Calculated properties

MoV4O13 (P1)
functional: r2SCAN
ΔEf: -2.4 eV/atom

SrCuO2 (Cmcm)
functional: vdW-DF-cx
magnetization M: 0.0 μ_B/atom

ZrSe3 (P21/m)
functional: the learned potential PET-MAD, at its own relaxed structure and not DFT's
volume V after geometry optimisation with a machine-learned force field: 28.21 Å³/atom
MLIP formation energy (MLIP-relaxed structures): -1.176 eV/atom
energy relative to competing phases from a machine-learning potential at its own optimized geometries: 68 meV/atom
experiment: volume = 23.74 Å³/atom (diffraction)

SrPdAs (P213)
functional: r2SCAN+rVV10
ρ: 6.26 g/cc
energy relative to competing phases: 64 meV/atom
E_coh: 4.17 eV/atom
D(EF): 0.14 per eV per atom

RhRuTc6 (P3m1)
functional: r2SCAN
magnetization M: 0.0 μ_B/atom

Mg2Li2S3 (P63/mmc)
functional: r2SCAN
magnetization M: 0.0 μ_B/atom

CuAl8 (I4/mmm)
functional: r2SCAN
square root of the Fermi-surface average of v_F²: 12.55 10⁵ m/s
largest plasma frequency divided by the smallest: 1.15

Zr3N2 (Fddd)
functional: r2SCAN
ΔEf: -1.6 eV/atom

Hg3IrTm4 (P4/mmm)
functional: r2SCAN
ΔEf: -0.7 eV/atom

KPCl6 (R-3)
functional: r2SCAN+rVV10
average volume per atom: 24 Å³/atom

Cs3BP2 (C2/c)
functional: r2SCAN+rVV10
average volume per atom: 36 Å³/atom
experiment: volume = 36.78 Å³/atom (diffraction)

clathrate-I Ge19Sb4I4
functional: r2SCAN+rVV10
average volume per atom: 24 Å³/atom

ZrCu2Cl6 (C2)
functional: r2SCAN+D4
magnetization M: 0.0 μ_B/atom

Al2Tc2Si (P-3m1)
functional: r2SCAN
largest local moment: 0.48 μ_B
magnetisation μ0M: 0.18 T
abs(P(EF)): 54 %
magnetic energy difference ΔE = E_other − EFM (lowest-energy other order): 10.7 meV per magnetic atom

AuKS (Cmcm)
functional: HSE06
calculated bandgap: 3.1 eV

Mg2B2O5 (P-1)
functional: r2SCAN
ρ: 2.92 g/cc
energy relative to competing phases: -17 meV/atom
E_coh: 6.18 eV/atom
experiment: density = 2.92 g/cm³ (triclinic)